Calculated properties

PBEsol+D3 gives Hg₂Tl₄SeTe (P2/m, monoclinic) (remark: doubtful: it includes the strain energy of another functional's geometry) a formation energy per atom of -0.17 eV per atom.
DFT-PBEsol predicts that SrCaSiO₄ (Cmcm, orthorhombic) has a volume of 11.3 A^3/atom. Measurements on SrCaSiO4 (Pna21) find a volume of 13.21 Å³/atom (diffraction).
PET-OMat-S (machine-learned potential) gives RuAg2O2F4 (C2/m) (-3% biaxial strain in the (010) plane) (remark: doubtful: it relaxed to a cell whose proportions differ from the given one's by over 8%) a strain energy of 1.548 meV per atom and a mean in-plane stress (negative in compression) of -0.469 GPa.
DFT (LDA) gives TaW₂Cu (Fm3̄m, cubic) a N(E) within ~0.2 eV of EF of 0.899 states/eV per atom.
r2SCANh gives Cd₄ZnSeTe₄ (I4̄m2, tetragonal) a calculated band gap Eg of 1.68 eV.
AK13 predicts that Mg₄ZnS₅ (R3m, rhombohedral) (-0.75% uniaxial strain parallel to [112̄0]) has a hole conductivity effective mass (directional harmonic mean) of 0.912 m0.
r2SCAN0 gives Ba₂ScBiO₆ (Fm3̄m, cubic) a calculated band gap Eg of 4.47 eV.
PBEsol+DMFT predicts that TaRh₅ (Cmmm, orthorhombic) has a largest persistent d-electron local moment in the paramagnet of 0.099 Bohr magnetons, a largest instantaneous d-shell magnetic moment of 1.283 Bohr magnetons and an effective mass enhancement of 1.173.
DFT (r2SCAN) gives a sheet of SnMgSSe (+1.5% biaxial strain in its plane) a softest optical mode frequency at q = 0 (negative if unstable) of 35.90 cm⁻¹.
DFT-PBEsol predicts that Zn6STe5 (P3m1) (+3% biaxial strain in the (10-10) plane, other dimensions held) has a strain energy of 16.72 meV per atom and a mean in-plane stress (negative in compression) of 3.281 GPa.
DFT (LDA) gives KLiTlAs (R3m) a formation energy per atom of -0.43 eV per atom.
DD-RSH-CAM gives C₉H₇P₃ (P1̄, triclinic) ((001) plane strained biaxially by -1%) a calculated minimum direct band gap of 2.738 eV.